Calculated properties

Compound & Space group & System & Theory & Remark & Highest Γ-point phonon frequency [cm-1] & lab value \\
\hline
rock-salt InN & Fm-3m & +2.25% shear strain between [110] and [001] & DFT (PBEsol) & without LO-TO splitting & 275 & InN (F-43m): highest zone-centre phonon 457 cm⁻¹ (film, Raman scattering) \\
infinite-layer SrCuO2 & - & sheared by +4.5% between the [110] and [001] axes & PET-OMAD-S (machine-learned potential) & without LO-TO splitting & 509 & unstrained SrCuO2 (Cmcm): highest zone-centre phonon 580 cm⁻¹ (single crystal, polarized far-infrared reflectivity fit) \\
TiMn2Ga & Fm-3m & on the lattice of WMn2Ga & DFT (r2SCAN) & doubtful; without LO-TO splitting & 248 & - \\
tetragonal zirconia & - & 10 GPa & DFT (r2SCAN) & without LO-TO splitting & 693 & ZrO2 (tetragonal, P42/nmc) at ambient pressure: highest zone-centre phonon 648 cm⁻¹ (powder, Raman spectroscopy) \\